Computed values

## rhombohedral ordered Mg₀.₄Zn₀.₆S₀.₂Te₀.₈ (R3m, rhombohedral)
DFT (r2SCAN) results
remark: without LO-TO splitting
highest optical phonon frequency at Γ: 316 cm⁻¹

## orthorhombic Sc₂Pd₂CuAu (Amm2, orthorhombic)
DFT (r2SCAN) results
formation enthalpy: -0.7 eV/atom

## tetragonal TaVTi₄Ga₂ (I4/mmm, tetragonal), +2% isotropic strain within the (001) plane
DFT (r2SCAN) results
lowest ω_opt(Γ) (< 0 if imaginary): 77.29 cm⁻¹

## Rb2Li2ThO4 (C2/m), +2.25% biaxial strain in the (010) plane
r²SCAN+D3(BJ)-ATM results
strain energy Es: 6.422 meV per atom
mean in-plane stress (negative in compression): 2.736 GPa

## monoclinic ordered Ga₀.₂₅Al₀.₇₅N (C2/m, monoclinic), -3% isotropic strain within the (001) plane
PET-OMat-S (machine-learned potential) results
strain energy Es: 27.22 meV per atom
mean in-plane stress (negative in compression): -17.47 GPa

## monoclinic In₆AsP₂Sb₃ (C2/m, monoclinic)
r²SCAN+SOC results
DOS near EF (about ±0.4 eV): 0.434 states/eV per atom

## RbK2InCl4 (P2/m), +0.75% biaxial strain in the (001) plane
DFT (PBEsol) results
calculated energy gap: 3.3 eV

## Ta3Mo5 (P4/mmm)
PET-MAD-S 1.6 (machine-learned potential) results
elastic stiffness coefficient c44: 85.14 GPa
VRH Poisson's ratio: 0.286
longitudinal acoustic velocity (polycrystalline average): 4.912 km s⁻¹
polycrystalline transverse sound velocity: 2.688 km s⁻¹
ΘD (elastic): 350.4 K

## cubic ZnSe, P = 2 GPa
N12-SX results
remark: without LO-TO splitting
highest optical phonon frequency at Γ: 220 cm⁻¹
measured: ZnSe (zinc blende, F-43m) at ambient pressure: highest zone-centre phonon 205 cm⁻¹ (powder, 300 K, Raman scattering)

## tetragonal NbF₄ (I4/mmm, tetragonal), ε_[100] = +2%, uniaxial
optB86b-vdW results
average volume per atom: 13 A^3/atom

## cubic ordered WGe₀.₅Si₀.₅ (Fm3̄m, cubic)
SCAN+rVV10 results
formation enthalpy: 0.3 eV/atom

## orthorhombic Au₂B (Pnnm, orthorhombic)
hybrid DFT (HSE06) results
formation enthalpy: 0.6 eV/atom